Formula & Space group & System & Method & Remark & Result & observed \\
\hline
tetragonal Ti₃Ga₂ & P4/mbm & - & PET-OMAD-S (machine-learned potential) & - & cell volume per atom 16.0 Å^3/atom & - \\
trigonal Ca₂H₃Br & P3̄m1 & +1.6% [0001] uniaxial strain & HSE06+BSE & - & n(589 nm) with excitonic effects 2.403 & - \\
monoclinic RuAg₂O₂F₄ & C2/m & (010)-plane biaxial strain: -1% & HSE06 & - & calculated E_g^dir 2.102 eV & - \\
monoclinic C₁₆H₁₂O₂ & P2₁ & - & TASK & - & calculated electronic band gap 3.35 eV & - \\
trigonal SnSeO & P3₁ & - & B1WC & - & calculated electronic band gap 2.03 eV & - \\
tetragonal Ti₂FeIr₂CuGa₂ & P4̄m2 & (001)-plane biaxial strain: -1.5% & r2SCAN & doubtful & cell volume per atom 13.6 Å^3/atom & - \\
tetragonal Y₂Pd₁₂BiP & I4/mmm & - & MS-PBEl & - & average DOS within approximately ±0.4 eV of the Fermi level 0.463 states/eV per atom & - \\
monoclinic Ca₄FeNi₂C₅ & C2/m & (001)-plane biaxial strain: +3% & PBEsol+DMFT & not the ground state & maximum long-time d-shell magnetic moment in the paramagnetic phase 2.109 μ_B; largest instantaneous d-electron local moment 2.412 μ_B & - \\
cubic NiRu₇ & Fm3̄m & - & SevenNet-0 (machine-learned potential) & - & longitudinal wave velocity of the polycrystalline aggregate 5.117 km s⁻¹; polycrystalline transverse sound velocity 1.324 km s⁻¹; Debye temperature Θ_D from the average sound velocity 188.2 K & - \\
hexagonal HfNiAl & P6̄2m & -2.4% [11̄00] uniaxial strain & PBEsol & - & calculated electronic band gap 0.00 eV & - \\
trigonal CsCrSO₆ & P312 & all spins aligned parallel & LDA & - & max. atomic spin moment m_s 0.909 μ_B & - \\
Cd3STe2 & Imm2 & - & WC & - & formation energy from the elements -0.41 eV/atom & - \\
WFeB2 & Pnma & +2% uniaxial strain along [001], other dimensions held & r2SCAN & - & mean nearest-neighbor separation 1.984 angstrom; shortest Fe–neighbor distance in the first coordination shell 2.028 angstrom; longest Fe bond length in the first coordination shell 2.088 angstrom & - \\
Y5Ga3N8 & C222 & - & PBEsol & doubtful & effective mass of electrons 0.35 mₑ & - \\
triclinic C₁₁H₆ClO₃P & P1̄ & P = 4.5 GPa & LDA & - & cell volume per atom 8.7 Å^3/atom & C11H6ClO3P (P-1) at ambient pressure: volume 11.48 Å³/atom (143 K, diffraction) \\
rhombohedral Hg₂Be₃SSe₄ & R3m & - & HSE06 & - & formation energy from the elements -0.58 eV/atom & - \\